Formula, Space group, Case, Functional, Remark, Computed bandgap [eV], experimental value
GaAl3Sb4, Pmm2, -, HSE, -, 0.00, -
WSSe, P-3m1, -, PBE0@PBE, -, 1.80, "WSSe (P3m1): optical gap 1.9 eV (film, 1 layer, 0 K, photoluminescence)"
MnPt3O8, C2/m, -0.75% biaxial strain in the (001) plane, GGA-PBE, doubtful: the gap is so narrow that the bands may be crossed or inverted, 0.04, -
Ga6TeS2Se3, P321, -1.2% biaxial strain in the (0001) plane, HSE06@PBE, -, 1.89, -
6H-GeC, P63mc, started as P63mc (form 1), r²SCAN, -, 2.36, -
wurtzite MgTe, P63mc, -, r²SCAN, -, 3.17, "band gap 3.49 eV (β, wurtzite, direct)"
K2AuSbCl6, Fm-3m, on the lattice of K2AgSbCl6, mBJ, -, 0.83, -
YGaAlN3, Imm2, -, GGA-PBEsol, -, 1.52, -
KLaHf2O6, Amm2, -, GGA-PBE, -, 3.54, -
Y3Sc3InN7, R3m, "biaxial ε∥ = -1.5%, (0001) plane", GGA-PBEsol, -, 0.21, -
H2TaNbO6, R3, -, GGA-PBEsol, -, 2.24, -
TiC2O6, C222, -, r²SCAN, -, 3.08, -
hexagonal La2O3, P-3m1, -, AM05, -, 3.82, band gap 5.4 eV
CdI2-type platinum(IV) oxide, -, -, r²SCAN, -, 1.57, "PtO2 (P-3m1): band gap 1.3 eV (film, optical)"
ZrP2 (zirconium diphosphide), P6/mmm, cell parameters taken from YP2, GGA-PBEsol, -, 0.00, -
S (sulphur), P3121, -, HSE06@PBE, -, 3.62, S (Fddd): band gap 2.65 eV (298 K)
TiSi (titanium monosilicide), Cmmm, "biaxial ε∥ = +2.25%, (001) plane", r²SCAN, -, 0.00, "unstrained TiSi (Pnma): band gap 0 eV (metallic, no gap)"
Si7Ge, Cm, -, HSE06@PBE, -, 0.90, -
CdZnS2, P-4m2, -1.5% strain applied along the [100] axis, GW (G₀W₀@PBE), -, 2.16, -
PdGe (palladium monogermanide), P63mc, cell parameters taken from PbGe, rev-vdW-DF2, -, 0.00, -
Ga2SeS, P3m1, P3m1 order with 0% unlike pairs, HSE06@PBE, -, 1.88, -
YInAlGaO6, R3, +1% biaxial strain in the (0001) plane, HSE06@PBE, -, 4.32, -
beta-silver(I) telluride, -, [010]–[100] shear strain: +1.5%, r2SCAN+D3(BJ), -, 0.00, "unstrained Ag2Te (α, monoclinic, P21/c): band gap 0.1 eV"
LaYO3 (lanthanum yttrium oxide), P3m1, -, PBE0, -, 6.34, -
NaCl-type strontia, -, -, HSE06@PBE, -, 5.03, band gap 5.7 eV
CdZnSeTe, R3m, "biaxial ε∥ = -3.6%, (10-10) plane", HSE06+D3(BJ)-ATM, -, 1.50, -
InGaP2, Pmn21, -, HSE06@PBE, -, 1.54, InGaP2 (phase not stated): band gap 1.86 eV (lattice-matched to GaAs; varies with ordering)
LiGeNbO5, Pnma, -1.5% strain applied along the [100] axis, HSE06@PBE, -, 5.46, -
Mg2Zn3O5, I-4m2, -1.5% uniaxial strain along [001], DFT-LDA, -, 1.32, "Zn0.6Mg0.4O (alloy, wurtzite, P63mc): optical gap 4.35 eV (film, 298 K, direct-gap plot, excitonic edge, barrier layer, optical transmittance)"
Cd4Zn3SeTe6, R3m, -, PBEsol+U, -, 0.42, -
NaScFe2O4, P4/mmm, -, r²SCAN, -, 0.00, -
defect chalcopyrite zinc thiogallate, -, -1% strain applied along the [100] axis, GLLB-SC, -, 3.97, -